Computed values

Task: estimate the LDA result for SSeZn2 (P-4m2, no. 115) ((001) biaxial strain, ε = +0.8%).
Answer: volume per atom 20.1 Å3/atom

Task: estimate the r2SCAN result for ZnInGaS4 (I-4).
Answer: reciprocal of the direction-averaged inverse hole effective mass 0.491 m_e and largest normal-mode wavenumber at the simulation cell's Brillouin-zone center 348.0 1/cm

As measured, unstrained GeMn3 (Pm-3m) has an ordered moment of 0.87 μB (powder, for Mn, saturation magnetisation per Mn).
Task: estimate the r2SCAN result for L12 GeMn3 (Pm-3m, no. 221) ((001) biaxial strain, ε = +1%).
Answer: density of electronic states g(E) within roughly 0.2 eV on either side of the Fermi level 0.638 states/eV per atom, average band velocity magnitude at EF 2.952 10⁵ m/s, spin polarisation near the Fermi level -38.67 %, max. atomic spin moment ms 3.272 Bohr magnetons, ΔE vs. the undeformed cell 1.676 meV atom⁻¹ and average in-plane stress (σxx + σyy)/2 (tensile > 0) 2.006 GPa

Experiment gives CuO2Sc (P63/mmc) at ambient pressure a volume of 12.79 Å³/atom (300 K, diffraction).
Task: estimate the PET-OMat-S+D3(BJ) (machine-learned potential) result for hexagonal delafossite CuO2Sc (at 5 GPa).
Answer: volume per atom 12.3 Å3/atom